First-principles data

a Ba2 Cu1 P2 Pd1(11-20) slab (space group P-6m2, No. 187) (6.2 Å film) was studied in DFT-r2SCAN, where its density of states N(E) averaged over approximately EF ± 0.2 eV equals 0.564 states/eV per atom.

Within PET-OMAD-S+D3(BJ) (machine-learned potential), Ge5C3 (space group I-42m) is found to have an incompressibility of 143 GPa.

A palladium substitutional on platinum (PdPt) (site 4 of 4) in Cu1 Pt9 Sn2 (space group P4/mmm, No. 123) (1 in 18) was studied in DFT-PBEsol, where its density of states N(E) averaged over approximately EF ± 0.4 eV equals 0.758 states/eV per atom.

Within DFT-HSE06, an ordered PbSe0.5Te0.5(100) slab (space group I41/amd, No. 141) (15.7 Å film) (remark: doubtful) is found to have a surface formation energy of 0.12 J m-2.

A thallium substitutional on aluminum (TlAl) in Al1 Ni2 Ti1 (space group P63/mmc, No. 194) (1 in 8) was studied in DFT-r2SCAN, where its substitution energy E_sub equals 2.19 eV.

Within DFT-HSE06, an In6 Pt1 Sr2(10-10) slab (space group P-3m1, No. 164) (11.2 Å film) is found to have a calculated electronic band gap of 0.00 eV.

A (010)-oriented slab of Al1 Ir1 La1 (about 8 Å thick (on the ordered crystal's own axes)) was studied in MS0, where its density of states N(E) averaged over approximately EF ± 0.2 eV equals 0.685 states/eV per atom.

Within DFT-HSE06, ordered Cd0.2Zn0.8Se0.8Te0.2 (space group R3m, No. 160) is found to have a unit cell dimension a of 4.137 Å, a lattice constant c of 51.32 Å, a mass density of 5.353 g/cm^3, an average nearest-neighbor distance ⟨dNN⟩ of 2.510 Å and a minimum nearest-neighbour distance of 2.467 Å.

In the lab, TlGaSe2 (I4/mcm) shows a volume of 26.01 Å³/atom (diffraction). TlGaSe2 (space group I4/mcm) was studied in PBEsol0, where its V/N equals 25.3 Å³/atom.

Ni5 Ru4 V4 (space group I4/m, No. 87) was studied in DFT (LDA), where its density of states N(E) averaged over approximately EF ± 0.4 eV equals 0.964 states/eV per atom.

an Ag1 Au1 Sb1(110) slab (space group F-43m, No. 216) (13.6 Å film) was studied in DFT-HSE06 (remark: doubtful: it includes the strain energy of another functional's geometry), where its surface formation energy equals 0.50 J m-2.

a Ba4 In1 O1(001) slab (space group I41/a, No. 88) (4.5 Å film) was studied in DFT-r2SCAN, where its surface formation energy equals 0.34 J m-2.

K2PdS2 (space group Pbam) was studied in DFT-HSE06, where its formation energy equals -1.03 eV per atom.

ordered Al0.2In0.2Ga0.6P (space group Cm, No. 8) was studied in MACE-MPA-0+D3(BJ) (machine-learned potential), where its G_VRH equals 39.59 GPa, its isotropic Young's modulus in the Voigt–Reuss–Hill (VRH) scheme equals 102.8 GPa, its maximum phonon frequency at Γ (simulation cell) equals 430.6 1/cm, its In2Ga3P5–Al2Ga3P5 mixing energy (Imm2 endmembers as reference) equals 4.968 meV/atom, its νH equals 0.298 and its HV (empirical estimate) equals 5.979 GPa.

Within DFT-PBEsol, neutral copper on the uranium site (CuU) in Cu5 U1 (space group F-43m, No. 216) (24-atom cell) (remark: doubtful) is found to have a density of states N(E) averaged over approximately EF ± 0.4 eV of 1.199 states/eV per atom and a maximum local spin moment of 1.518 μ_B.

an Ag2 B1 Pd6(111) slab (space group Fm-3m, No. 225) (13.9 Å film) was studied in HSE12s (remark: doubtful: it includes the strain energy of another functional's geometry), where its surface formation energy equals 1.03 J m-2.

a Cu1 Ni1 O2(100) slab (space group C2/m, No. 12) (12.1 Å film) was studied in r²SCAN+SOC (remark: doubtful), where its density of states N(E) averaged over approximately EF ± 0.2 eV equals 0.213 states/eV per atom, its maximum local spin moment equals 1.649 μ_B and its magnitude of the largest atomic orbital magnetic moment equals 0.085 μ_B.

Within DFT-HSE06, a Hf3 P1(110) slab (space group I-4, No. 82) (15.0 Å film) (remark: doubtful: it includes the strain energy of another functional's geometry) is found to have a surface formation energy of 2.04 J m-2.

a Cr1 Mo4 V8(001) slab (space group C2/m, No. 12) (9.1 Å film) was studied in DFT-PBEsol, where its surface formation energy equals 3.34 J m-2.

The neutral gallium vacancy (VGa) (site 2 of 3) in Ga4 Ir3 Ru1 Y2 (space group P-4m2, No. 115) (30-atom cell, from the pure elements) was studied in r²SCAN+SOC (remark: doubtful: it includes the strain energy of another functional's geometry), where its energy of formation equals 1.36 eV.

Within r²SCAN+SOC, a neutral Ir vacancy (8-fold site) in Ir3RhIn4 (space group I4/mmm) (32-atom cell, from the pure elements) (remark: doubtful: it includes the strain energy of another functional's geometry) is found to have an energy of formation of -0.11 eV.

Within DFT-r2SCAN, a Ca3 Mg4(0001) slab (space group P63/m, No. 176) (5.4 Å film) is found to have a WF of 3.17 eV.

Within r²SCAN+D3(BJ), Hf1 Se2 Te4 Zr2 (space group Cm, No. 8) is found to have a V/N of 29.2 Å³/atom.

Within MACE-MPA-0 (machine-learned potential), ordered Ba0.75Sr1.25Bi2O5 (space group Pm, No. 6) is found to have a V/N of 21.5 Å³/atom.